First-principles data

At the Stillinger-Weber (force field) level, Zn2SeS (space group P-4m2) shows an atomic volume of 21.5 A^3/atom.
According to GGA-PBEsol, trigonal ZnS (zinc sulfide) (space group P3m1, No. 156) (-1% (0001) biaxial strain) has an atomic volume of 19.0 A^3/atom. In the lab, unstrained ZnS (P63mc) shows a volume of 19.81 Å³/atom (diffraction).